{"compound": "tetragonal HgZnTe2", "space_group": "P-4m2", "method": "DFT-PBEsol", "cell volume per atom [Å3/atom]": 31.1}
{"compound": "fluorite-type cobalt disilicide", "space_group": "Fm-3m", "method": "DFT-PBE", "cell volume per atom [Å3/atom]": 12.8, "experiment": "volume = 12.87 Å³/atom (diffraction)"}
{"compound": "α-AgSbS2", "space_group": "C2/c", "system": "-0.75% uniaxial strain along [001]", "method": "DFT-r2SCAN", "cell volume per atom [Å3/atom]": 24.1, "experiment": "unstrained AgSbS2 (C2/c): volume = 23.17 Å³/atom (diffraction)"}
{"compound": "monoclinic BiSb3SeTe5", "space_group": "Cm", "method": "r2SCAN+D3(BJ)-ATM", "cell volume per atom [Å3/atom]": 33.1}
{"compound": "orthorhombic Ba2SiO4", "space_group": "Pnma", "system": "-1.5% biaxial strain in the (010) plane", "method": "rigid-ion Morse (force field)", "cell volume per atom [Å3/atom]": 16.2, "experiment": "unstrained Ba2SiO4 (Pnma): volume = 15.84 Å³/atom (diffraction)"}
{"compound": "HfSiC2", "space_group": "P63mc", "system": "at 6 GPa", "method": "DFT-PBE", "cell volume per atom [Å3/atom]": 12.8}
{"compound": "Al3PAs2", "space_group": "Cmc21", "system": "+3% uniaxial strain along [010]", "method": "rSCAN", "cell volume per atom [Å3/atom]": 22.4}
{"compound": "rutile plumbic oxide", "method": "DFT-r2SCAN", "cell volume per atom [Å3/atom]": 14.2, "experiment": "volume = 13.88 Å³/atom (diffraction)"}
{"compound": "orthorhombic TiRh2CuAl8", "space_group": "Cmmm", "method": "PET-OMAD-S (machine-learned potential)", "cell volume per atom [Å3/atom]": 17.2}
{"compound": "orthorhombic BaSrZr2O6", "space_group": "Cmcm", "system": "(001) in-plane biaxial strain of -0.8%", "method": "DFT-PBE", "cell volume per atom [Å3/atom]": 14.5}
{"compound": "trigonal MgZn3O4", "space_group": "P3m1", "system": "-1% uniaxial strain parallel to [0001]", "method": "DFT-PBEsol", "cell volume per atom [Å3/atom]": 11.8}
{"compound": "rutile vanadium(IV) oxide", "method": "MACE-MPA-0 (machine-learned potential)", "cell volume per atom [Å3/atom]": 10.3, "experiment": "volume = 9.77 Å³/atom (diffraction)"}
{"compound": "cubic Fe7Ni", "space_group": "Im-3m", "system": "(111) in-plane biaxial strain of +1.6%", "method": "DFT-PBE", "cell volume per atom [Å3/atom]": 12.0}
{"compound": "tetragonal K2NiO2", "space_group": "I4/mmm", "system": "(001) in-plane biaxial strain of -1.2%", "method": "SevenNet-l3i5 (machine-learned potential)", "cell volume per atom [Å3/atom]": 20.4, "experiment": "unstrained K2NiO2 (I4/mmm): volume = 20.06 Å³/atom (diffraction)"}
{"compound": "zinc-blende gallium bismide", "space_group": "F-43m", "system": "+0.5% uniaxial strain parallel to [110]", "method": "PBEsol+SOC", "cell volume per atom [Å3/atom]": 32.3}
{"compound": "tetragonal Sr3Ti2HfO9", "space_group": "P4/mmm", "system": "(001) in-plane biaxial strain of +1.5%", "method": "PET-OMat-S (machine-learned potential)", "cell volume per atom [Å3/atom]": 13.2}
{"compound": "ilmenite cadmium metatitanate", "space_group": "R-3", "method": "PET-OMat-S (machine-learned potential)", "cell volume per atom [Å3/atom]": 12.3, "experiment": "volume = 11.85 Å³/atom (diffraction)"}
{"compound": "monoclinic TaNbP2", "space_group": "Pc", "system": "(001) in-plane biaxial strain of -1.5%", "method": "SevenNet-l3i5 (machine-learned potential)", "cell volume per atom [Å3/atom]": 15.8}
{"compound": "PbAl2HfO6", "space_group": "P4/mmm", "method": "DFT-PBE", "cell volume per atom [Å3/atom]": 10.4}
{"compound": "trigonal Ge4Si5C3", "space_group": "P3m1", "method": "PBE+D3(BJ)", "cell volume per atom [Å3/atom]": 16.9}
{"compound": "trigonal copper dichloride", "space_group": "P-3m1", "method": "DFT (LDA)", "cell volume per atom [Å3/atom]": 18.3, "experiment": "CuCl2 (C2/m): volume = 21.92 Å³/atom (diffraction)"}
{"compound": "Mg5Zn2O7", "space_group": "C2/m", "system": "+3% uniaxial strain along [010]", "method": "rigid-ion Morse (force field)", "cell volume per atom [Å3/atom]": 9.5}
{"compound": "α-quartz SiO2", "space_group": "P3221", "system": "-2.4% uniaxial strain along [0001]", "method": "non-SCC DFTB (tight binding)", "cell volume per atom [Å3/atom]": 12.0, "experiment": "unstrained SiO2 (P3121): volume = 12.56 Å³/atom (diffraction)"}
{"compound": "tetragonal WSeO6", "space_group": "P4mm", "method": "PET-OMAD-S (machine-learned potential)", "cell volume per atom [Å3/atom]": 13.0}